DFT results

| Compound | Symmetry | System | Theory | Remark | Result | measured |
|---|---|---|---|---|---|---|
| hexagonal CrAsBr | P-6m2, #187 | fixed MoAsBr cell | rev-vdW-DF2 | - | net spin moment 0.46 μ_B/atom | - |
| hexagonal RbVF3 | P6_3/mmc, #194 | - | PBE | doubtful | hole effective mass (harmonic mean over directions) 2.804 m0 | - |
| tetragonal NiCo2AgAl2 | P-4m2, #115 | fixed NiCo2CuAl2 cell | PBEsol | - | net spin moment 0.49 μ_B/atom | - |
| orthorhombic NaAgH2O2 | Pma2, #28 | +1.2% equibiaxial strain in (010) | PBEsol | - | maximum distance from O to its first-shell neighbors 0.989 Å; strain along the (010) plane normal -0.830 % | - |
| BN | P-6m2 | at 8 GPa | vdW-DF-cx | - | atomic volume 7.7 A^3/atom | BN (F-43m) at ambient pressure: volume = 5.91 Å³/atom (diffraction) |
| 6H-SiC | P63mc | - | HSE06@PBE | - | calculated energy gap 2.93 eV | band gap = 3.0 eV (6H, 300 K, indirect) |
| rock-salt HfC | Fm-3m | -2% biaxial strain in the (001) plane | PBEsol | - | calculated energy gap 0.00 eV | - |
| SrAl2ZrO6 | I-42m | at 5 GPa | PBEsol | - | electron effective mass 1.20 m0 | - |
| orthorhombic In4PAs3 | Amm2, #38 | - | SevenNet-0 (machine-learned potential) | - | Debye temperature derived from elastic moduli 207.4 K | - |
| Ge2BiSb3Te8 | R3m | +1.5% biaxial strain in the (0001) plane | optB88-vdW | - | atomic volume 33.9 A^3/atom | - |
| hexagonal Nb2MoN3 | P-6m2, #187 | uniaxial strain ε = +1.5% along [1-100] | MACE-MPA-0 (machine-learned potential) | - | E_strain 2.505 meV per atom; uniaxial stress (tension positive) 4.921 GPa | - |
| tetragonal Mo3Al5 | P4/mmm, #123 | under +1.5% shear between [110] and [001] | EAM (force field) | - | E_strain 0.356 meV per atom; shearing stress (τ) 0.441 GPa | - |
| MnIn2O4 | Fd-3m | - | PBEsol | - | a-axis lattice constant 8.991 Å; density ρ 6.371 g/cm³; mean NN distance 2.096 Å | a = 9.007 Å (powder) |
| GeTiO4 | P63mc | - | MACE-MPA-0 (machine-learned potential) | - | atomic volume 23.1 A^3/atom | - |
| monoclinic InGa3Al2N6 | Cm, #8 | +3% equibiaxial strain in (010) | PET-OMat-S (machine-learned potential) | - | atomic volume 12.5 A^3/atom | - |
| orthorhombic TiV2NbO8 | Cmm2, #35 | -3% strain along the [001] axis, no transverse cell relaxation | PBE | - | net spin moment 0.25 μ_B/atom | - |
| tetragonal MnPd5Ni6 | P4/mmm, #123 | - | MACE-MPA-0 (machine-learned potential) | - | E_f 0.01 eV atom⁻¹ | - |
| rhombohedral HfGeSi4N8 | R3m, #160 | -3% equibiaxial strain in (10-10) | GFN1-xTB (tight binding) | - | hole effective mass (harmonic mean over directions) 1.109 m0; E_strain 26.52 meV per atom; average in-plane stress (tensile positive) -15.42 GPa | - |
| Ni21B6Pb2 | Fm-3m | - | PBE | - | calculated E_g sampled on the k-grid (possibly larger than the full-zone gap, set to 0 when less than 0.1 eV) 0.00 eV | - |
| orthorhombic KO3Cl | Pnma, #62 | - | PBE0@PBE | - | calculated energy gap 8.14 eV | KO3Cl (P21/m): band gap = 8.0 eV (reflection and photoemission yield spectra) |
| orthorhombic Sr2ZrO4 | Pbam, #55 | +0.5% equibiaxial strain in (010) | PBE | - | hole effective mass (harmonic mean over directions) 1.401 m0; E_strain 0.359 meV per atom; average in-plane stress (tensile positive) 0.896 GPa | - |
| tetragonal Ba2CuWO6 | I4/mmm, #139 | - | r²SCAN | - | E_f -2.50 eV atom⁻¹ | - |
| tetragonal HfCo4Al8 | I4/mmm, #139 | - | MACE-MPA-0 (machine-learned potential) | without LO-TO splitting | maximum zone-center phonon frequency (no LO-TO splitting) 412 cm⁻¹ | - |
| cubic perovskite strontium zirconate | - | - | B3LYP | - | calculated energy gap 5.20 eV | - |
| orthorhombic AgAl3 | Cmmm, #65 | - | SevenNet-l3i5 (machine-learned potential) | - | E_f 0.03 eV atom⁻¹ | - |
| orthorhombic InGa3N2As2 | Amm2, #38 | - | PET-OMat-S (machine-learned potential) | - | Voigt–Reuss–Hill shear modulus 39.84 GPa; Young's modulus (Voigt–Reuss–Hill average) 103.3 GPa | - |
| monoclinic SnPtS4 | C2/m, #12 | +1.5% equibiaxial strain in (001) | PBE+D3(BJ) | - | a-axis lattice constant 12.67 Å; lattice parameter b 3.669 Å; length of lattice vector c 6.236 Å; density ρ 5.844 g/cm³; mean NN distance 2.431 Å; minimum first-shell coordination distance d_min of S 2.394 Å | - |
| trigonal V3Co2NiSi3 | P3m1, #156 | uniaxial strain ε = +0.8% along [1-100] | r²SCAN | doubtful: the cells may differ in a second way, such as a distortion that only some of them made, so their differences needn't come from the stated change | density of states N(E) averaged over approximately E_F ± 0.2 eV 0.201 states/eV per atom; electron spin polarization in an energy window around E_F 79.52 %; maximum site-projected spin moment 0.783 μB; E_strain -1.359 meV per atom; uniaxial stress (tension positive) 1.261 GPa | - |
| orthorhombic PtAgPb | Imma, #74 | under +0.75% shear between [010] and [100] | PET-OMat-S (machine-learned potential) | - | E_strain 0.056 meV per atom; shearing stress (τ) 0.112 GPa | - |
| wurtzite MgTe | P63mc | - | PBE | - | calculated lowest direct band-gap energy E_dir 2.364 eV | band gap = 3.49 eV (β, wurtzite, direct) |
| orthorhombic Al4P3As | Amm2, #38 | -1.2% equibiaxial strain in (001) | GFN1-xTB (tight binding) | - | lowest q = 0 optical phonon frequency ν_opt (minus sign if imaginary) 65.79 cm⁻¹ | - |
| monoclinic AlGaHfMoO8 | Cm, #8 | - | HSE06@PBE | - | calculated energy gap 3.50 eV | - |